Simulation summary

ordered Hf0.5Ti0.5Ru [Fm-3m] by GGA-PBEsol => cell volume per atom 15.4 Å3/atom
cuprite cuprous oxide, +3% biaxial strain in the (111) plane by r²SCAN => cell volume per atom 12.9 Å3/atom [experiment: unstrained Cu2O (Pn-3m): volume = 12.97 Å³/atom (diffraction)]
ordered Hf0.5Ti0.5S2 [P-3m1], +1.2% biaxial strain in the (0001) plane by PET-MAD-S 1.6+D3(BJ) (machine-learned potential) => cell volume per atom 21.1 Å3/atom
O2 Rb2 Zn1 [Ibam] by HSE => cell volume per atom 19.1 Å3/atom [experiment: O2 Rb2 Zn1 (P21/c): volume = 21.15 Å³/atom (diffraction)]